DFT results

| Formula | Symmetry | Case | Theory | Remark | Result | experiment |
|---|---|---|---|---|---|---|
| TiZrS4 | P3m1 | uniaxial strain ∥ [11-20]: +1.5% | LDA | - | calculated E_gap 0.2 eV | - |
| VSSe | - | 2D sheet | PBE | - | maximum site-projected spin moment 0.958 μB | - |
| InBN2 | P-6m2 | - | LDA | - | atomic volume 11 Å³ per atom | - |
| Cd2SeTe | P-4m2 | - | Stillinger-Weber (force field) | - | polycrystalline shear modulus in the Voigt-Reuss-Hill approximation 24.34 GPa; Young's modulus (Voigt–Reuss–Hill average) 62.35 GPa; elastic stiffness constant C11 80.79 GPa; elastic stiffness constant C12 25.84 GPa; elastic stiffness constant C13 34.88 GPa; elastic stiffness constant C33 73.92 GPa | - |
| BaSrPb2O6 | Cmmm | - | r2SCAN | - | atomic volume 15 Å³ per atom | - |
| W4S3Se5 | Cm | - | r2SCAN+rVV10 | - | calculated E_gap 0.9 eV | - |
| AlB3As4 | P-6m2 | - | PET-OMat-S+D3(BJ) (machine-learned potential) | - | ΔEf 0.7 eV/atom | - |
| Pb2HfTiO6 | P4mm | - | SevenNet-0 (machine-learned potential) | - | atomic volume 14 Å³ per atom | - |
| Ga5NAs4 | R3m | - | LAK | - | density of electronic states g(E) within roughly 0.2 eV on either side of the Fermi level 0.058 states/eV per atom | - |
| RbP3C5 | Amm2 | - | PBEsol | - | atomic volume 19 Å³ per atom | - |
| rock-salt germanium monoselenide | - | under 2 GPa | PBEsol+SOC | doubtful: so small a gap may close between the k-points | calculated E_gap 0.1 eV | GeSe (orthorhombic distorted rocksalt, Pnma) at ambient pressure: band gap 1.1 eV |
| cubic strontium titanium oxide | Pm-3m | (001) in-plane biaxial strain of -1% | LDA | without LO-TO splitting | highest optical phonon frequency at Γ 588 cm-1 | unstrained SrTiO3 (cubic perovskite, Pm-3m): highest zone-centre phonon 544 cm⁻¹ (single crystal, 300 K, infrared ellipsometry) |
| AgSbS2 | Pmmm | +2.4% biaxial strain in the (001) plane, other dimensions held | PBE | - | density of electronic states g(E) within roughly 0.2 eV on either side of the Fermi level 0.560 states/eV per atom; average Fermi velocity 5.071 10⁵ m/s | - |
| KLaZrNbO6 | F-43m | - | PBEsol | - | calculated E_gap 0.0 eV | - |
| MgAl2CGe | P3m1 | - | PBEsol | - | density of electronic states g(E) within roughly 0.2 eV on either side of the Fermi level 0.208 states/eV per atom | - |
| MnFePt6 | P4/mmm | (001) in-plane biaxial strain of +2% | PET-OMat-S (machine-learned potential) | - | energy relative to the unstrained structure 7.806 meV per atom; half-trace of the in-plane stress tensor (compression negative) 4.121 GPa | - |
| Na2HgI4 | I-4 | (001) in-plane biaxial strain of +1% | PBEsol | - | atomic volume 42 Å³ per atom | - |
| RbHgF3 | Pm-3m | - | HSE06@PBE | - | calculated lowest direct band-gap energy E_dir 4.956 eV | - |
| sulphur (S) | P3_121 | - | PET-OMAD-S+D3(BJ) (machine-learned potential) | doubtful: it relaxed to a cell whose proportions differ from the given one's by over 8% | polycrystalline shear modulus in the Voigt-Reuss-Hill approximation 12.70 GPa; Young's modulus (Voigt–Reuss–Hill average) 33.10 GPa; νH 0.303 | S (Fddd): Young's modulus 19.5 GPa; S (amorphous, glassy): Poisson's ratio 0.379 (273 K); S (orthorhombic, Fddd): shear modulus 5.3 GPa (single crystal, 298 K, isotropic aggregate value) |
| BaAu4S6 | R-3m | - | PBE | - | ΔEf -0.3 eV/atom | - |
| perovskite caesium cadmium fluoride | - | (111) in-plane biaxial strain of +1% | PET-OMat-S (machine-learned potential) | - | atomic volume 19 Å³ per atom | - |
| WSTe | P-6m2 | (0001) in-plane biaxial strain of +2.4% | LDA | - | atomic volume 21 Å³ per atom | - |
| ScGaGe | P6_3/mmc | - | PBE | - | atomic volume 18 Å³ per atom | - |
| CdZnO2 | P3m1 | -0.75% biaxial strain in the (0001) plane | LDA | - | energy relative to the unstrained structure 0.687 meV per atom; half-trace of the in-plane stress tensor (compression negative) -1.159 GPa | - |
| OsFeSb3As | Pm | uniaxial strain ∥ [010]: +3% | PBEsol | - | density of electronic states g(E) within roughly 0.2 eV on either side of the Fermi level 0.456 states/eV per atom; energy relative to the unstrained structure 9.786 meV per atom; uniaxial stress (tension positive) 4.928 GPa | - |
| manganese thiophosphate (MnPS3) | C2/m | (001) in-plane biaxial strain of -0.5% | vdW-DF | - | maximum site-projected spin moment 4.360 μB | unstrained MnPS3 (C2/m): ordered moment 4.43 μB (for Mn, by neutron diffraction) |
| HfVSe4 | P2/m | (100) biaxial strain, ε∥ = +1.5%, ε⊥ = 0 | PBEsol | - | total magnetic moment per atom 0.2 μB/atom | - |
| W2Mo2S5Se3 | - | sheet | r2SCAN | - | lattice constant a 3.234 Å; b 11.20 Å; mean distance to the closest neighbouring atom 2.435 Å; thickness between the outermost atoms 3.307 Å; shortest center-to-vertex distance in the Se coordination polyhedron 2.523 Å; first-shell Se bond distance (max.) 2.534 Å | - |
| W3Pt | Pm-3m | - | PBEsol | - | density of electronic states g(E) within roughly 0.2 eV on either side of the Fermi level 0.742 states/eV per atom; average Fermi velocity 6.304 10⁵ m/s | - |
| Li2FeP2Se6 | P312 | - | r2SCAN+rVV10 | - | maximum site-projected spin moment 3.435 μB | - |
| Ge3Si | P6_3mc | applied [0001]–[1-100] shear of +1.5% | GFN1-xTB (tight binding) | without LO-TO splitting | highest optical phonon frequency at Γ 324 cm-1 | - |
| niobium trialuminide (NbAl3) | Cmmm | - | r2SCAN | - | atomic volume 16 Å³ per atom | - |